First-principles data

| crystal | symmetry | case | observed | method | remark | result |
|---|---|---|---|---|---|---|
| orthorhombic Zr3N2O3 | #63 | - | - | DFT-PBEsol | - | atomic volume 14.1 Å^3/atom |
| 4H diamond (carbon) | #194 | -0.8% [0001] uniaxial strain | unstrained C (Fd-3m): volume 5.67 Å³/atom (283 K, diffraction) | Tersoff (force field) | - | atomic volume 5.6 Å^3/atom |
| Mg4CdO5 | I4/m | - | - | DFT-PBE | doubtful | mh* (harmonic average over directions) 1.671 mₑ |
| Ba4PbZr5O15 | Cmmm | - | - | r²SCAN+rVV10 | - | computed minimum direct energy gap 3.954 eV |
| hexagonal ordered Sr0.5Ca0.5O | #187 | +2% [1-100] uniaxial strain | - | DFT-PBEsol | - | atomic volume 15.2 Å^3/atom |
| orthorhombic FeCoNi | #44 | - | - | PET-OMat-S (machine-learned potential) | - | ΔHf 0.00 eV/atom |
| trigonal BaK2S2 | #164 | - | - | r²SCAN+D3(BJ) | - | computed band gap Eg 3.22 eV |
| zinc-blende ZnS | #216 | under biaxial strain of -0.5% in the (001) plane | unstrained ZnS (F-43m): volume 19.09 Å³/atom (diffraction) | CHGNet 0.3.0 (machine-learned potential) | - | atomic volume 20.1 Å^3/atom |
| trigonal ordered MgSe0.75Te0.25 | #156 | - | - | DFT-PBEsol | - | electron band mass 0.19 mₑ |
| trigonal Ag2CuGe | #156 | at a pressure of 5 GPa | - | DFT-r2SCAN | - | atomic volume 15.3 Å^3/atom |
| tetragonal ordered In0.75Al0.25P | #115 | - | In0.75Al0.25P (alloy, P63mc): band gap 2.05 eV (nanostructure, 300 K, cathodoluminescence) | LAK | - | computed band gap Eg 2.21 eV |
| trigonal HfZrS3Se | #156 | [0001] axis strained by +2%, remaining dimensions unchanged | - | GW (G₀W₀@PBE) | - | computed minimum direct energy gap 2.057 eV |
| monoclinic Mg3Cd3S4Se2 | #8 | - | - | WC | - | atomic volume 19.7 Å^3/atom |
| tetragonal Na2CoMnO4 | #119 | - | - | PW91 | - | magnetic moment 0.73 μ_B/atom |
| hexagonal RbLi4La | #191 | -2% [0001] uniaxial strain | - | DFT-PBEsol | doubtful | lowest optical-branch frequency at the BZ center (negative for an imaginary mode) 41.84 cm-1 |
| trigonal MgCd2Te3 | #156 | in the unit cell of MgZn2Te3 | - | DFT-PBEsol | - | mean nearest-neighbour (NN) spacing 2.677 Å; average Cd-site bond length (4 nearest neighbors) 2.694 Å |
| cubic hafnium disulphide | #205 | - | - | HSE03 | - | computed minimum direct energy gap 1.323 eV |
| Pb13Si3 | P3m1 | - | - | DFT (LDA) | doubtful: it includes the strain energy of another functional's geometry | ΔHf 0.43 eV/atom |
| chalcopyrite copper indium diselenide | - | (001)-plane biaxial strain: +1.5%, cell clamped out of plane | - | PET-OMat-S+D3(BJ) (machine-learned potential) | - | lowest optical-branch frequency at the BZ center (negative for an imaginary mode) 52.10 cm-1 |
| rhombohedral tungsten telluride | #160 | - | - | rev-vdW-DF2 | - | atomic volume 25.7 Å^3/atom |
| rhombohedral Ga4AlNP4 | #160 | - | - | PET-OMat-S (machine-learned potential) | - | polycrystalline shear modulus in the Voigt-Reuss-Hill approximation 46.82 GPa; Young's modulus (Voigt–Reuss–Hill average) 118.6 GPa; single-crystal elastic constant C11 146.2 GPa; single-crystal elastic constant C12 60.28 GPa; single-crystal elastic constant C13 39.70 GPa; single-crystal elastic constant C33 190.1 GPa |
| InAl2P2As | P3m1 | - | - | DFT-PBEsol | - | atomic volume 22.8 Å^3/atom |
| InGa3O6 | Cm | +1.2% biaxial strain in the (100) plane | - | DFT-PBE | - | strain energy 1.497 meV atom⁻¹; avg. in-plane stress (+ = tension) 1.754 GPa |
| trigonal In2YAlN4 | #156 | under biaxial strain of +2.25% in the (0001) plane | - | DFT-PBE | - | strain energy 9.293 meV atom⁻¹; avg. in-plane stress (+ = tension) 4.371 GPa |
| rhombohedral ScBi2FeO6 | #146 | under biaxial strain of +2.4% in the (0001) plane | - | DFT-PBEsol | - | computed band gap Eg 0.90 eV |
| KCuNbN2 | P-4m2 | +1.6% biaxial strain in the (100) plane, other dimensions held | - | revTPSS | - | computed band gap Eg 0.00 eV |
| orthorhombic TiSi2O6 | #21 | +2% [100] uniaxial strain | - | PET-OMat-S+D3(BJ) (machine-learned potential) | - | atomic volume 15.9 Å^3/atom |
| tetragonal RhPtCu2 | #123 | in the unit cell of RhPtAl2 | - | DFT-PBE | - | D(E) averaged from about 0.2 eV below to about 0.2 eV above EF 1.447 states/eV per atom; Fermi-surface average of vF 2.462 10⁵ m/s; spin polarization P close to the Fermi level -24.02 %; largest local magnetic moment (spin contribution) 0.471 μ_B |
| Cd5Se2Te3 | I-4m2 | - | - | bond-order (force field) | - | atomic volume 31.3 Å^3/atom |
| monoclinic Cd3In2GeO8 | #8 | - | - | HSE06@PBE | - | computed band gap Eg 1.69 eV |
| orthorhombic ordered Ge0.125Si0.875 | #25 | - | - | DFT-HSE06 | - | computed band gap Eg 1.08 eV |
| tetragonal TiGa | #129 | in the unit cell of TiAl | - | DFT (LDA) | - | lowest optical-branch frequency at the BZ center (negative for an imaginary mode) -47.30 cm-1 |